PBEsol run on FeCo4 in I4/mmm, (110)-oriented surface, 3.5 Å film finished: specific surface energy = 2.84 J m⁻²
PBEsol run on CaNi2O4 in C2/c, neutral Ca vacancy, 28-atom cell finished: average outward relaxation of the first-neighbor shell around the defect = 0.261 angstrom, largest displacement magnitude among host-lattice atoms = 1.169 angstrom
SevenNet-0 (machine-learned potential) run on Sn3Si15Ge16Sb2 in Cm, close pair finished: pair interaction energy E_int (negative values indicate attraction) = 0.047 eV
PBE+D3(BJ) run on BiTaS4 in P-6m2, Pb substituting for Bi, 1 in 4 (remark: doubtful) finished: c-axis lattice parameter = 12.11 angstrom, lattice volume change on a per-atom basis = -0.988 %
PBEsol run on AuCuAl4 in I422, neutral Cu_Au center, 24-atom cell finished: DOS within ~0.4 eV of EF = 0.340 states/eV per atom
revPBE run on B2 CoFe, (110)-oriented surface, 8.0 Å film finished: DOS within ~0.2 eV of EF = 0.618 states/eV per atom, spin polarization near EF = -60.28 %, maximum local spin moment = 2.901 Bohr magnetons
PBE run on potassium tetrabromopalladate in P4/mmm finished: unit cell dimension a = 7.540 angstrom, c-axis lattice parameter = 4.431 angstrom [measured: a = 7.409, c = 4.309 Å (diffraction)]
PBEsol run on SrSnP in P4/nmm, (100)-oriented surface, 8.6 Å film finished: specific surface energy = 0.77 J m⁻²
PBEsol run on Cr2AsSb in Pmn21, (100) surface, 5.5 Å film finished: work function φ = 4.52 eV
PBEsol run on TeS3 in Im-3m, (111)-oriented surface, 8.0 Å film (remark: doubtful: it includes the strain energy of another functional's geometry) finished: specific surface energy = 0.59 J m⁻²
PBEsol run on AgCu5Sn2 in Pmm2, neutral V_Cu center (site 3 of 3), 32-atom cell finished: DOS within ~0.4 eV of EF = 0.281 states/eV per atom
PBEsol run on diamond cubic silicon in Fd-3m, (111)-oriented surface, 15.7 Å film, hydrogen-capped finished: ionisation energy = 4.70 eV
rev-vdW-DF2 run on 1T-CrTe2 in P-3m1 finished: unit cell dimension a = 3.796 angstrom, c-axis lattice parameter = 6.058 angstrom, density ρ = 6.748 g/cc, average nearest-neighbor distance ⟨dNN⟩ = 2.683 angstrom, mean layer spacing = 6.059 angstrom [measured: a = 3.796, c = 6.026 Å (1.6 K, neutron powder diffraction)]
revPBE run on Sn3Ge3N8 in Pm (remark: doubtful: it includes the strain energy of another functional's geometry) finished: enthalpy of formation = 0.36 eV/atom
PBEsol run on Sc2TaNbO8 in C222 finished: static dielectric constant ε0 = 59.1
rSCAN run on In2Al2P3As in Pm finished: theoretical largest spacing between adjacent energy levels near the Fermi level = 1.338 eV, theoretical E_LUMO − E_HOMO = 1.338 eV